Computed values

[CHGNet 0.3.0 (machine-learned potential)] Mo2Se2TeS, ultrathin sheet, +0.75% in-plane biaxial strain (remark: without LO-TO splitting): highest zone-center phonon = 257 cm⁻¹
[DFT (PBEsol)] tetragonal SnTiBa2O6 (No. 123): volume = 13.4 Å³ per atom
[r2SCAN meta-GGA] tetragonal gallium selenide (No. 140), uniaxial [110] strain of +1.2%: mean transverse strain = -0.241 %
[r2SCAN meta-GGA] orthorhombic HgCdTe2 (No. 26), uniaxial [100] strain of +1.2%: volume = 35.6 Å³ per atom
[r2SCAN meta-GGA] orthorhombic GePb3C3Sn (No. 25), uniaxial [100] strain of -0.75%: volume = 20.6 Å³ per atom
[PBE+D3(BJ)] InGa3Te4 (P3m1), +1% biaxial strain in the (0001) plane: energy relative to the unstrained cell = 1.411 meV/atom, mean in-plane stress, positive in tension = 0.757 GPa
[r2SCAN meta-GGA] orthorhombic PdPtSi2 (No. 26), uniaxial [001] strain of +2%: theoretical band gap = 0.00 eV
[DFT (PBE)] orthorhombic W2GeSiO8 (No. 47): formation energy = -1.85 eV per atom
[PBE+U] orthorhombic Ti2Mn2FeO8 (No. 64): lattice constant a = 6.162 Å, lattice constant b = 12.01 Å, lattice constant c = 8.403 Å
[DFT (PBEsol)] tetragonal ScGa2InN4 (No. 111): volume = 13.0 Å³ per atom
[SevenNet-0 (machine-learned potential)] hexagonal Pd5Ca (No. 191), (0001)-plane biaxial strain: -1.6%: volume = 18.2 Å³ per atom; vs experiment: unstrained Pd5Ca (P6/mmm): volume 16.15 Å³/atom (diffraction)
[rVV10] WMoS4 (P-3m1): bulk modulus = 59 GPa
[DFT (PBEsol)] monoclinic Zn2MgO3 (No. 12), (001)-plane biaxial strain: +1.5%: longest distance from O to its first shell of neighbours = 2.164 Å, strain normal to the (001) plane = -1.056 %
[PW91] tetragonal TiZrBa2O6 (No. 123), (001)-plane biaxial strain: -1%: theoretical band gap = 2.19 eV; vs experiment: unstrained TiZrBa2O6 (alloy, Pm-3m): band gap 3.3 eV (diffuse reflectance)
[DFT-LDA] BaSrPb2O6 (Pmma), Pmma order with 67% unlike pairs: formation energy = -2.08 eV per atom
[DFT (PBE)] tetragonal Pb5S4Se (No. 139), P = 1.5 GPa: volume = 26.9 Å³ per atom
[DFT-LDA] tetragonal copper cadmium germanium selenide (No. 121): volume = 22.6 Å³ per atom
[DFT (PBEsol)] rhombohedral Ir3Ru4 (No. 166): density of states within about 0.2 eV of the Fermi level = 0.914 states/eV per atom
[DFT (PBEsol)] LiWO3 (Pm-3m): density of states within about 0.2 eV of the Fermi level = 0.197 states/eV per atom
[DFT (PBE)] tetragonal SnZrBa2O6 (No. 123): volume = 14.9 Å³ per atom
[MACE-MPA-0 (machine-learned potential)] AuSn3 (I4/mmm): elastic constant C11 = 45.00 GPa, elastic constant C12 = 82.79 GPa, elastic constant C13 = 59.24 GPa, elastic constant C33 = 63.67 GPa, elastic constant C44 = -0.30 GPa
[DFT (PBE)] trigonal GaIn2Sb3 (No. 156): formation energy = -0.12 eV per atom
[r2SCAN meta-GGA] monoclinic yttrium niobate (No. 4): theoretical smallest direct gap = 3.332 eV; vs experiment: YNbO4 (monoclinic fergusonite, C2/c): band gap 4.55 eV (powder, UV-vis diffuse reflectance)
[LAK] WCu5 (P6322), at 3 GPa: density of states within about 0.4 eV of the Fermi level = 0.574 states/eV per atom